First-principles data

With r2SCAN+rVV10, we obtain for tetragonal Cl₆Cs₂LiPt (P4/mmm, #123) a volume of 26 Å³/atom.
With DFT-r2SCAN, we obtain for monoclinic AgCuF₆Rb (C2/c, #15) a volume of 15 Å³/atom.
Calculations on rhombohedral Be₂CrLiO₄ (R3m, #160) with r2SCAN+U yield a volume of 8 Å³/atom.
Calculations on Rb2Fe2OCl6 (R-3m) with r2SCAN+U yield a volume of 35 Å³/atom.
Calculations on monoclinic B₃LaO₆ (C2, #5) with DFT-HSE06 yield a volume of 11 Å³/atom. As measured, B3LaO6 (C2/c) has a volume of 10.53 Å³/atom (diffraction).
Calculations on La3BiS6 (Pmn21) with r2SCAN+rVV10 yield a volume of 25 Å³/atom.
With DFT-r2SCAN, we obtain for tetragonal AgMn₂ (I4/mmm, #139) a volume of 16 Å³/atom.
With DFT-r2SCAN, we obtain for trigonal Co₅CrNaS₇ (P3m1, #156) a volume of 18 Å³/atom.